First-principles data

Within DFT (PBE), monoclinic Cd3Ga2SnO8 (space group Cm, No. 8) (-1% biaxial strain in the (100) plane) (remark: doubtful) is found to have a directionally averaged hole effective mass (harmonic mean) of 1.457 m₀.
rhombohedral Bi2Te2Se (space group R-3m, No. 166) (-4.5% biaxial strain in the (0001) plane) was studied in PBE+D3(BJ), where its lowest zone-center optical phonon frequency (negative if imaginary) equals 39.83 1/cm.
monoclinic MgCd2MnS4 (space group Pm, No. 6) (+5.4% shear strain between [100] and [001]) was studied in MACE-MPA-0 (machine-learned potential), where its E_strained − E_unstrained equals 2.989 meV atom⁻¹ and its stress in shear equals 0.735 GPa.
tetragonal Lu2O3 (space group P-4m2, No. 115) was studied in SevenNet-l3i5 (machine-learned potential), where its incompressibility equals 127 GPa. Experiment gives Lu2O3 (Ia-3) a bulk modulus of 161 GPa (powder, sonic resonance).
tetragonal InGa2PBi2 (space group I-4m2, No. 119) (+1% uniaxial strain along [100]) was studied in DFT (PBEsol), where its length of lattice vector c equals 18.75 Å, its theoretical density equals 6.636 g/cm3, its average nearest-neighbor distance equals 2.618 Å, its distance from gallium to the closest atom in its first coordination shell equals 2.480 Å, its largest Ga–ligand distance in the first coordination shell equals 2.709 Å and its mean strain normal to the load axis equals -0.352 %.
Within DFT-LDA, orthorhombic AgNbO3 (space group Cmcm, No. 63) (remark: doubtful: it includes the strain energy of another functional's geometry) is found to have an E_form of -2.2 eV per atom.
trigonal ordered Ga0.5Al0.5N (space group P3m1, No. 156) (+3% uniaxial strain along [0001]) was studied in DFT (PBEsol), where its static relative permittivity equals 10.
InGaSb2 (space group Cm) (Cm order with 54% unlike pairs) was studied in DFT (PBEsol), where its cell volume per atom equals 32 Å³/atom.
TiSi (space group Cmmm) was studied in DFT (PBEsol), where its a equals 3.608 Å, its cell length b equals 4.132 Å, its length of lattice vector c equals 3.789 Å, its theoretical density equals 4.466 g/cm3, its average nearest-neighbor distance equals 2.616 Å and its distance from titanium to the closest atom in its first coordination shell equals 2.616 Å. In experiments on TiSi (yeite, FeB type, Pnma), the density is 4.24 g/cm³ (single crystal, calculated from EBSD cell and empirical formula).
Within hybrid DFT (HSE06), an atomically thin sheet of Zr2SnPtS8 (on the lattice of Zr2SnPtSe8) is found to have a theoretical E_gap of 1.8 eV.
cubic YAg3C (space group Pm-3m, No. 221) (on the lattice of ScAg3C) was studied in revPBE+SOC, where its theoretical E_gap equals 0.0 eV.
Within MACE-MPA-0 (machine-learned potential), wurtzite BeO (space group P63mc) is found to have an E_form of -2.9 eV per atom. Measurements on it find a formation enthalpy of -145.7 kcal/mol (bromellite).
trigonal Sn3S2Se4 (space group P-3m1, No. 164) (P-3m1 order with 33% unlike pairs) was studied in PBE+rVV10L (remark: doubtful: it includes the strain energy of another functional's geometry), where its relative energy vs. P3m1 ordering equals 0.309 meV atom⁻¹.
Within PET-OMat-S (machine-learned potential), Co3Pt2Si10 (space group I4/mmm) (-1.5% biaxial strain in the (100) plane) is found to have a cell volume per atom of 14 Å³/atom.
InAl3O6 (space group R32) (+2% biaxial strain in the (0001) plane) was studied in PET-OMAD-S+D3(BJ) (machine-learned potential), where its E_strained − E_unstrained equals 11.34 meV atom⁻¹ and its average in-plane normal stress (+ tensile, − compressive) equals 9.348 GPa.
Within PET-OMat-S (machine-learned potential), monoclinic Co2GeS2Se (space group P2_1, No. 4) (+1.2% biaxial strain in the (010) plane) is found to have a cell volume per atom of 15 Å³/atom.